First-principles data

1. ordered Sr0.5Ca0.5I2 (space group P2/m), (100) biaxial strain, ε = +2%: rVV10 lowest zone-center optical phonon frequency (negative if imaginary) 35.98 1/cm
2. Co2IrNb (space group P4/mmm): DFT-LDA lowest zone-center optical phonon frequency (negative if imaginary) 149.8 1/cm
3. TaTiSi (space group P-62m): DFT (PBEsol) lowest zone-center optical phonon frequency (negative if imaginary) 101.6 1/cm
4. Pb4SnS4Se (space group R-3m), +1% biaxial strain in the (0001) plane: GAM lowest zone-center optical phonon frequency (negative if imaginary) -84.95 1/cm
5. Cu3AgCl4 (space group I-42m), +1.6% biaxial strain in the (001) plane: HSEsol lowest zone-center optical phonon frequency (negative if imaginary) 33.99 1/cm
6. Y2C3N6 (space group C2/m): r2SCAN meta-GGA lowest zone-center optical phonon frequency (negative if imaginary) 110.5 1/cm
7. WCu2Ni (space group Pmmm): SOGGA lowest zone-center optical phonon frequency (negative if imaginary) 86.53 1/cm
8. K2LaYO4 (space group P2/m), +3.38% shear strain between [010] and [001]: DFT (PBEsol) lowest zone-center optical phonon frequency (negative if imaginary) 85.92 1/cm, mean electronic dielectric constant ε∞ 3.705, n_avg (long-wavelength limit, mean over directions) 1.925
9. Sr2IrPtN2 (space group Pmmm): MACE-MPA-0 (machine-learned potential) lowest zone-center optical phonon frequency (negative if imaginary) 40.56 1/cm
10. Ba2PbF6 (space group Immm), +1.6% biaxial strain in the (010) plane: HSE06 hybrid DFT lowest zone-center optical phonon frequency (negative if imaginary) -53.60 1/cm
11. Pt3SnHfSe10 (space group P3m1), at p = 1.5 GPa: rVV10 lowest zone-center optical phonon frequency (negative if imaginary) 18.50 1/cm
12. TiMgO3 (space group Cmcm), in the MgGeO3 lattice: DFT (PBEsol) lowest zone-center optical phonon frequency (negative if imaginary) -55.91 1/cm, mean electronic dielectric constant ε∞ 5.747, n_avg (long-wavelength limit, mean over directions) 2.397; vs expt.: unstrained TiMgO3 (geikielite (hexagonal), R-3): refractive index = 2.19 (mean index)
13. BiIn2AgS2 (space group I-4m2): DFT (PBEsol) (remark: metallic, and in good metals electrons carry most of the heat; the lattice part leaves out scattering by electrons, so may be too high) lowest zone-center optical phonon frequency (negative if imaginary) 21.41 1/cm, direction-averaged lattice contribution to the thermal conductivity at 300 K 0.682 W/mK, lattice thermal conductivity κ⊥ (normal to c) at 300 K 0.873 W/mK, directionally averaged lattice thermal conductivity at 300 K without isotope scattering 0.683 W/mK
14. FeB (space group Cmcm): BEEF-vdW lowest zone-center optical phonon frequency (negative if imaginary) 242.1 1/cm
15. dreyerite (VBiO4): DFT (PBEsol) lowest zone-center optical phonon frequency (negative if imaginary) 71.04 1/cm, direction-averaged lattice contribution to the thermal conductivity at 300 K 2.501 W/mK, lattice thermal conductivity κ⊥ (normal to c) at 300 K 2.148 W/mK, lattice thermal conductivity κL along c at 300 K 3.207 W/mK, directionally averaged lattice thermal conductivity at 300 K without isotope scattering 2.502 W/mK; vs expt.: VBiO4 (C2/c): thermal conductivity = 1.74 W/(m K) (polycrystal, 96% dense, 295 K, laser flash diffusivity with DSC heat capacity)
16. FeRuZrSc (space group F-43m), (001) biaxial strain, ε = -1.5%: r2SCAN meta-GGA lowest zone-center optical phonon frequency (negative if imaginary) 191.2 1/cm